Computed values

NbPd₃Pt₄ (space group #139) was studied in r2SCAN meta-GGA, where its states at the Fermi level per eV per atom of its element (Nb 4d) equals 0.53, its states at the Fermi level per eV per atom of its element (Pd 4d) equals 0.73 and its states at the Fermi level per eV per atom of its element (Pt 5d) equals 0.55.
Within r2SCAN meta-GGA, InIr₆Ti₅ (space group #65) is found to have an electrons per atom (filled shells, Ti 3d) of 2.8, a band centre from the Fermi level (filled shells, Ti 3d) of -2.94 eV, an electrons per atom (filled shells, Ir 5d) of 8.0, a band centre from the Fermi level (filled shells, Ir 5d) of -3.52 eV, an electrons per atom (filled shells, In 5s) of 1.2 and a band centre from the Fermi level (filled shells, In 5s) of -7.27 eV.
Sc₃Sn (space group #194) was studied in r2SCAN meta-GGA, where its states at the Fermi level equals 0.49 per eV per atom.
Within r2SCAN meta-GGA, O₁₁S₂V₂ (space group #14) is found to have a formation energy of -1.9 eV per atom.
The 119Sn Mössbauer spectrum of Br₆I₂Pb₃Sn (space group #12) was studied in r²SCAN+rVV10, where its isomer shift against CaSnO3 or SnO2 (Sn) equals 4.23 mm/s, its quadrupole splitting (Sn) equals 0.22 mm/s, its field gradient Vzz (Sn) equals -2.56 ×10²¹ V/m² and its field gradient's asymmetry (Sn) equals 0.49.
Within r2SCAN meta-GGA, Fe₂Ge₂Mn (space group #51) is found to have a largest spin moment within a sphere of 3.51 μB and a best other order less best altermagnet of -119 meV per magnetic atom.
Within r²SCAN+rVV10, LaNaTe₃Zn (space group #63) is found to have a field gradient Vzz (Na) of 0.34 ×10²¹ V/m², a field gradient's asymmetry (Na) of 0.86, a quadrupole coupling size (Na) of 0.853 MHz, a highest NQR line (Na) of 0.477 MHz, a field gradient Vzz (La) of 5.72 ×10²¹ V/m² and a field gradient's asymmetry (La) of 0.12.
Within r²SCAN+U, CoDy₂O₁₄S₂Te₂ (space group #2) is found to have a mean spins with what they induce (Co) of 3 μB.
Ag₂La₃Rh₂Si₄ (space group #71) was studied in r2SCAN meta-GGA, where its plasma frequency equals 3.10 eV, its rms Fermi velocity equals 3.61 ×10⁵ m/s, its resistivity times mean free path equals 20.0 ×10⁻¹⁶ Ω m², its lowest plasma frequency equals 2.94 eV, its highest plasma frequency equals 3.35 eV and its resistivity times mean free path along best axis equals 16.3 ×10⁻¹⁶ Ω m².
Within HSE06 hybrid DFT, K4Au2BiAs (space group Amm2) is found to have a calculated least direct gap of 1.59 eV, a calculated band gap with spin-orbit coupling of 1.36 eV and a calculated least direct gap with spin-orbit coupling of 1.40 eV.
Within r2SCAN meta-GGA, AsPt₂SbSc₂ (space group #6) is found to have an electrons per atom (filled shells, Sc 3d) of 1.8, a band centre from the valence band top (filled shells, Sc 3d) of -2.81 eV, an electrons per atom (filled shells, Pt 5d) of 9.0, a band centre from the valence band top (filled shells, Pt 5d) of -4.22 eV, an electrons per atom (filled shells, Sb 5s) of 1.6 and a band centre from the valence band top (filled shells, Sb 5s) of -10.47 eV.
Within r2SCAN meta-GGA, MgMoSn₄ (space group #140) is found to have a mean interband ε2 from 800 to 2500 nm of 20.
Na₂S (sodium sulphide) (space group #194) was studied in r²SCAN shifted to the HSE06 gap, where its refractive index at long wavelengths equals 1.95, its electronic permittivity equals 3.80, its refractive index at 589 nm equals 2.04, its birefringence at long wavelengths equals 0.003, its birefringence at 589 nm equals 0.013 and its onset of direct absorption at 1 per μm equals 2.87 eV.
Within r2SCAN meta-GGA, PuS₆Y₃ (space group #11) is found to have a net magnetic moment of 0.0 μB per atom.
Within r2SCAN meta-GGA, AuPtSn₆ (space group #12) is found to have a states at Fermi level with spin-orbit coupling of 0.49 per eV per atom.
Within r²SCAN+rVV10, Ba₃Bi₂Pd (space group #62) is found to have a volume of 37 Å³ per atom.
Within r2SCAN meta-GGA, Cu₂PdPt (space group #225) is found to have a unscreened plasma energy of free electrons of 5.92 eV, a plasmonic quality −ε1/ε2 at 633 nm of 0.43, a sunlight absorbed by an opaque piece of 34 %, a daylight through a 10 nm film of 25 % and a mean interband ε2 from 800 to 2500 nm of 28.
Within r²SCAN+rVV10, C18H10Br2N2O2S (space group C2/c) is found to have a formation energy of 0.0 eV per atom.
Co₂SiZr (space group #63) was studied in r2SCAN meta-GGA, where its nearest neighbours (Co–Si) equals 2.33 Å and its nearest neighbours (Zr–Si) equals 2.75 Å.
Cs2Sr3Cl8 (space group C2/m) was studied in r²SCAN+rVV10, where its mean Bader charge (Cs) equals 0.88 e, its mean Bader charge (Sr) equals 1.62 e and its mean Bader charge (Cl) equals -0.83 e.
Within r²SCAN+U, MnTiF₆ (manganese hexafluorotitanate) (space group #148) is found to have a formation energy of -3.4 eV per atom.
Within r2SCAN meta-GGA, As₂EuNi₂ (space group #139) is found to have a states at the Fermi level per eV per atom of its element (Eu 5d) of 0.39, a states at the Fermi level per eV per atom of its element (Eu 4f) of 0.77, a states at the Fermi level per eV per atom of its element (Ni 3d) of 0.55, a states at the Fermi level per eV per atom of its element (As 4s) of 0.033 and a states at the Fermi level per eV per atom of its element (As 4p) of 0.24.
Within r2SCAN meta-GGA, Eu₂Ge₄K₄O₁₆U (space group #2) is found to have an electron density of states mass of 14 m_e, an effective density of conduction states at 300 K of 1.4e+21 per cm³, a distance to the next conduction band of its spin of 0.00 eV, a distance to the conduction bottom of the other spin of 1.24 eV, a hole mass of 16 m_e and a hole density of states mass of 7.1 m_e.
BaCaCu₂ (space group #38) was studied in r2SCAN meta-GGA, where its permittivity at 633 nm (ε1) equals -9.5 and its permittivity at 633 nm (ε2) equals 10.
LaPd2Ag (space group Pmmn) was studied in r2SCAN meta-GGA, where its formation energy equals -0.6 eV per atom.
Within r²SCAN+rVV10, BiCaSc (space group #129) is found to have an elastic constant (C11) of 80.9 GPa, an elastic constant (C12) of 34.7 GPa, an elastic constant (C13) of 24.1 GPa, an elastic constant (C33) of 97.4 GPa, an elastic constant (C44) of 28.2 GPa and an elastic constant (C66) of 43.8 GPa.
Within r²SCAN+U, B₂CoGaO₆ (space group #148) is found to have a shear modulus of 136 GPa, a Young's modulus of 339 GPa, a Poisson ratio of 0.25, a density of 4.98 g/cm³, a hydrostatic bulk modulus of 220 GPa and a universal anisotropy index of 0.61.
Within r²SCAN shifted to the HSE06 gap, Nd7VO4Se8 (space group Pbam) is found to have a refractive index at 589 nm (along a) of 2.57, a refractive index at 589 nm (along b) of 2.38 and a refractive index at 589 nm (along c) of 2.53.
Within r2SCAN meta-GGA, C₂Fe₂Y (space group #70) is found to have a nearest neighbours (Fe–C) of 1.88 Å and a nearest neighbours (Y–C) of 2.62 Å.
LiMoNp₂O₈ (space group #65) was studied in r2SCAN meta-GGA, where its sizes of spin moments (with spin-orbit coupling, Np) equals 1.98 μB.
Measurements on Ni2ZrGa (Fm-3m) find a volume of 14.21 Å³/atom (diffraction). Heusler Ni2ZrGa (space group Fm-3m) was studied in r2SCAN meta-GGA, where its volume equals 14 Å³ per atom.
BaInLiSb₂ (space group #119) was studied in r²SCAN+rVV10, where its electron mass (in the ab plane) equals 0.35 m_e and its electron mass (along c) equals 0.17 m_e.